* Ru3Rh(010) surface (Pmmn), 4.3 Å thick layer: DFT-PBE E_vac − EF 5.06 eV
* alpha-lithium aluminium oxide (R-3m): HSE06@PBE computed bandgap 8.07 eV
* ZnCdSn4O6 (Cm): DFT-PBE theoretical density 5.712 g/cm^3, mean nearest-neighbour (NN) spacing 2.165 Å, lattice constant a 9.933 Å, unit cell dimension b 5.517 Å, c-axis lattice parameter 8.631 Å, ∠(a, c) of the conventional cell 113.1 °
* TaNb2N3(10-10) surface (R32), 4.4 Å thick layer: rev-vdW-DF2 computed bandgap 0.00 eV
* SrAgCoAs2 (P4/nmm), (100) surface, 4.4 Å film: vdW-DF-C09 DOS near EF (about ±0.2 eV) 0.709 states/eV per atom
* rhombohedral germanium(II) selenide: DFT-PBEsol mean atomic volume 22.4 Å³ per atom; vs measured: GeSe (Pnma): volume 22.57 Å³/atom (diffraction)
* TiTaSi4, (110) slab, roughly 8 angstroms thick, using the ordered phase's crystallographic axes, outermost silicon atoms replaced by germanium: DFT-r2SCAN DOS near EF (about ±0.2 eV) 0.466 states/eV per atom
* SnSi2CGe2 (P3m1), neutral Sn vacancy, 24-atom cell: DFT-r2SCAN maximum displacement of a host atom from its unrelaxed position 0.337 Å
* ordered Ga0.25Sc0.75N (Pm): optB88-vdW (remark: doubtful: it includes the strain energy of another functional's geometry) ΔEf -1.59 eV per atom
* Ti4Sb3 (I-43d): DFT-PBEsol lattice constant a 8.106 Å
* WZ aluminium arsenide(10-10) surface, 10.4 Å thick layer: DFT-PBE (remark: doubtful: it includes the strain energy of another functional's geometry) surface energy σ 0.63 J m⁻²
* ordered CdTe0.75Se0.25 (P-43m): DFT (LDA) ΘD (elastic) 169.2 K
* Li3PS4 (I-42m), (100) surface, 13.9 Å film: DFT-PBEsol CBM depth below vacuum 3.63 eV
* rutile vanadium(IV) oxide(100) surface (P4_2/mnm), 11.5 Å thick layer: DFT-PBE E_vac − EF 5.82 eV; vs measured: VO2 (P21/c): work function 4.81 eV
* metallic silver(110) surface, 17.6 Å thick layer: LDA (VWN) (remark: doubtful: it includes the strain energy of another functional's geometry) surface energy σ 1.30 J m⁻²; vs measured: Ag (Fm-3m): mean surface energy 1.12 J/m² (at the melting point)
* zinc monoxide (F-43m): SCAN computed maximum bandgap in the neighbourhood of the Fermi energy 1.057 eV, computed highest occupied to lowest unoccupied eigenvalue gap 1.057 eV; vs measured: band gap 3.27 eV (zinc blende)
* BaPbCaWO6 (I-4): vdW-DF2 CBM effective mass 0.94 m_0
* TaW2Mo2 (C2/m): EAM (force field) (remark: without LO-TO splitting) ω_max(Γ) 237 cm-1
* SrSnS2(010) surface (P2_1/c), 17.5 Å thick layer: rev-vdW-DF2 CBM depth below vacuum 2.54 eV
* WMo3SeTe7 (P3m1): r2SCAN+rVV10 computed maximum bandgap in the neighbourhood of the Fermi energy 0.646 eV, computed highest occupied to lowest unoccupied eigenvalue gap 0.646 eV
* hexagonal close-packed zinc metal(0001) surface, 12.4 Å thick layer: DFT-PBE surface energy σ 0.35 J m⁻²; vs measured: surface energy 0.575 J/m² (hcp, single crystal, (0001) face, cleavage)
* chromium silicon tritelluride (R-3), freestanding sheet, layer count 3: rVV10 magnetic moment per atom 0.60 μ_B/atom
* RuNiAl2(110) surface (P4/mmm), 6.3 Å thick layer: DFT-PBE DOS near EF (about ±0.2 eV) 0.503 states/eV per atom
* CdI2-type hafnium(IV) selenide, substitutional Nb on the Hf site (Nb_{Hf}), 1-in-9 replacement: DFT-PBE (remark: doubtful: the moment doesn't fit the electron count, so bands are partly filled on this k-mesh) M_tot per cell 0.634 Bohr magnetons, maximum local spin moment 0.444 Bohr magnetons
* manganese monophosphide(001) surface (Pnma), 11.6 Å thick layer: DFT-PBEsol DOS near EF (about ±0.2 eV) 0.675 states/eV per atom, spin polarisation of the electronic states near the Fermi level -22.59 %, maximum local spin moment 2.018 Bohr magnetons
* chromic chloride (C2/m), freestanding sheet, number of layers: 1: rev-vdW-DF2 magnetic moment per atom 0.75 μ_B/atom
* ordered Zr0.25Ti0.75Si2 (Amm2), neutral Zr-on-Ti antisite (Zr_{Ti}) (site 1 of 2), 36-atom simulation cell, with respect to the elemental phases: PET-OMAD-S (machine-learned potential) E_f -0.02 eV
* Si3GeSn2 (P3m1): DFT-PBE lattice constant a 4.175 Å, c-axis lattice parameter 10.29 Å
* Bi2Sb2STeSe4 (Cm): rVV10 (remark: doubtful: it includes the strain energy of another functional's geometry) ΔEf -0.28 eV per atom
* WTiO4 (Cm), Nb substituting for W (site 1 of 2), 25% Nb: PBE+rVV10L DOS near EF (about ±0.4 eV) 0.266 states/eV per atom
* Lu2GeSiO7 (Cm): DFT-PBE theoretical density 6.422 g/cm^3, mean nearest-neighbour (NN) spacing 1.783 Å, lattice constant a 6.820 Å, unit cell dimension b 8.962 Å, c-axis lattice parameter 4.876 Å, ∠(a, c) of the conventional cell 102.5 °
* hexagonal trilithium antimonide (P6_3/mmc), neutral interstitial Sb (Sb_{i}), 24-atom cell, Sb-rich growth conditions: DFT-PBEsol E_f 0.71 eV